DFT (PBEsol) predicts that Ta2AlC MAX phase [P63/mmc] (+2.4% biaxial strain in the (10-10) plane) has a volume of 15 Å³/atom.

hybrid DFT (HSE06) predicts that GaPd6Y [P4/mmm] has a computed band gap of 0.0 eV.

DFT (r2SCAN) gives CoFeGa2 [C2/m] (remark: doubtful) a volume of 12 Å³/atom.

r2SCAN+rVV10 gives AlNi2Y [P4/mmm] (cell parameters taken from ScNi2Al) a density of states within about 0.2 eV of the Fermi level of 0.541 states/eV per atom and a mean Fermi velocity of 5.180 10⁵ m/s.

rev-vdW-DF2 gives BaMg3O4 [Cmmm] an electron effective mass of 0.30 m_e.

PET-OMAD-S (machine-learned potential) predicts that TaW4 [R-3m] (remark: without LO-TO splitting) has a highest zone-center phonon of 191 cm-1.

HSE03 gives GeSiSn2 [P3m1] a density of states within about 0.2 eV of the Fermi level of 0.119 states/eV per atom.

PET-OMat-S (machine-learned potential) predicts that Cd2S2Se3Zn3 [R3m] has a lowest optical phonon at the zone centre (negative if imaginary) of 30.63 cm⁻¹.

BEEF-vdW gives TaV2Pd2 [Fmmm] a density of states within about 0.4 eV of the Fermi level of 1.024 states/eV per atom and an energy of mixing from Ta3Pd2 and V3Pd2 in the I4/mmm structure of 63.09 meV/atom.

DFT (r2SCAN) predicts that barium oxide [P63/mmc] (external pressure of 2 GPa) (remark: without LO-TO splitting) has a highest zone-center phonon of 269 cm-1. Experimentally, BaO (Fm-3m) at ambient pressure has a highest zone-centre phonon of 146 cm⁻¹ (infrared TO mode).

DFT (r2SCAN) predicts that NbRh7 [Fm-3m] has a density of states within about 0.2 eV of the Fermi level of 0.956 states/eV per atom.

hybrid DFT (HSE06) predicts that PPtSc [P-6m2] has a bulk modulus of 149 GPa.

hybrid DFT (HSE06) gives B2FeInO6 [R-3] (uniaxial [11-20] strain of +2%) (remark: not the ground state) a lowest optical phonon at the zone centre (negative if imaginary) of 177.6 cm⁻¹.

DFT-LDA gives Au2Nb [I4/mmm] a density of states within about 0.2 eV of the Fermi level of 0.715 states/eV per atom and a mean Fermi velocity of 3.485 10⁵ m/s.

rVV10 gives F6NO2V [Cmmm] a volume of 13 Å³/atom.

hybrid DFT (HSE06) predicts that BeSeTe2Zn2 [P3m1] has a computed band gap of 1.8 eV.

hybrid DFT (HSE06) gives B2ReTi2 [P4/mbm] a formation energy of -1.0 eV/atom.

hybrid DFT (HSE06) predicts that BaLaO4Sr2 [Cm] has a volume of 18 Å³/atom.

PET-OMAD-S (machine-learned potential) gives SrScSb [P4/nmm] a volume of 29 Å³/atom.

HISS predicts that As4Be2SiSn [I-4] (ε_biax = +1.6% in the (110) plane) has a computed band gap of 1.5 eV.

DFT (PBEsol) gives AgPdTi6 [Pm-3] a computed band gap of 0.0 eV.

hybrid DFT (HSE06) predicts that Ba2S2Te2Zr [I4/mmm] (remark: doubtful: it includes the strain energy of another functional's geometry) has a formation energy of -1.9 eV/atom.

hybrid DFT (HSE06) predicts that AlCu2InO4 [C2/m] has a computed smallest direct gap of 2.665 eV.

PBEsol+D3(BJ) predicts that stannite-type silver zinc tin sulfide has a volume of 22 Å³/atom.